Simulation summary

When Zr5Mo2 in I4/mmm is calculated with HSE06, the lowest zone-center optical phonon frequency (negative if imaginary) is -42.43 cm-1.

We ran PET-OMat-S+D3(BJ) (machine-learned potential) on Cd2Zn3SSe4 in R3m and found that its lowest zone-center optical phonon frequency (negative if imaginary) is 26.88 cm-1.

Experimentally, Cd2ZnSe3 (alloy, P63mc) has a thermal conductivity of 2.449 W/(m K) (295 K, photopyroelectric diffusivity and effusivity). We ran PBEsol on Cd2ZnSe3 in Cmc21 and found that its lowest zone-center optical phonon frequency (negative if imaginary) is 30.72 cm-1, its directionally averaged lattice thermal conductivity κ_L at room temperature is 4.325 W/(m K) and its direction-averaged lattice contribution to the thermal conductivity at room temperature with every element isotopically pure is 4.389 W/(m K).

We ran HSE06 on CdHgZn2Se4 in P-42m and found that its lowest zone-center optical phonon frequency (negative if imaginary) is 35.33 cm-1.

We ran PBEsol on TbRu2B2 in I4/mmm (-1.5% strain applied along the [110] axis) and found that its lowest zone-center optical phonon frequency (negative if imaginary) is 101.1 cm-1.

When Pb4Cd2Se5Te in P-3m1 (-0.75% biaxial strain in the (0001) plane) is calculated with HSE06, the lowest zone-center optical phonon frequency (negative if imaginary) is 25.81 cm-1.

We ran r2SCAN on Sr2Ca2Bi2S in I4/mmm (-4.5% uniaxial strain along [001], other dimensions held) and found that its lowest zone-center optical phonon frequency (negative if imaginary) is 41.10 cm-1.

When Ba2PtCuN in P4/mmm is calculated with PBEsol, the lowest zone-center optical phonon frequency (negative if imaginary) is 39.05 cm-1.

When Li4RaSb2 in R-3m (+1% isotropic strain within the (0001) plane) is calculated with PET-MAD-S 1.6 (machine-learned potential), the lowest zone-center optical phonon frequency (negative if imaginary) is 44.13 cm-1.

When CsClF6 in R-3m (-1% strain applied along the [11-20] axis) is calculated with r2SCAN, the lowest zone-center optical phonon frequency (negative if imaginary) is 42.30 cm-1, the relative permittivity ε_r (electronic contribution, averaged over directions) is 2.324 and the isotropically averaged refractive index n(λ → ∞) is 1.524.

We ran PET-OMat-S (machine-learned potential) on HfCoGe2 in P4/nmm and found that its lowest zone-center optical phonon frequency (negative if imaginary) is 92.56 cm-1.

We ran PBEsol on Ge5SSe3Te in R3m (remark: doubtful: it relaxed to a cell whose proportions differ from the given one's by over 8%) and found that its lowest zone-center optical phonon frequency (negative if imaginary) is 43.44 cm-1.

We ran HSE06 on B2 rhodium aluminide (-2% isotropic strain within the (110) plane) and found that its lowest zone-center optical phonon frequency (negative if imaginary) is 274.9 cm-1.

We ran r2SCAN+D3(BJ) on BaB2GeO6 in R-3 (+1.5% axial strain along [0001] at fixed cross-section) and found that its lowest zone-center optical phonon frequency (negative if imaginary) is 103.1 cm-1, its relative permittivity ε_r (electronic contribution, averaged over directions) is 3.091, its isotropically averaged refractive index n(λ → ∞) is 1.758 and its Δn (n_e − n_o) is -0.088.

When SrYAl4 in F-43m ((110) in-plane biaxial strain of +1%, no out-of-plane cell relaxation) is calculated with PBEsol, the lowest zone-center optical phonon frequency (negative if imaginary) is 134.7 cm-1.

We ran PBEsol on La3AlO in Pm-3m (shear strain of +2.25% between the [110] and [001] directions) and found that its lowest zone-center optical phonon frequency (negative if imaginary) is 87.90 cm-1.